C10H8N2O4 (P21): theory against experiment

Volume
- calculated, r²SCAN+rVV10: 9.27 Å³/atom
- experiment: 9.71 Å³/atom (120 K, diffraction)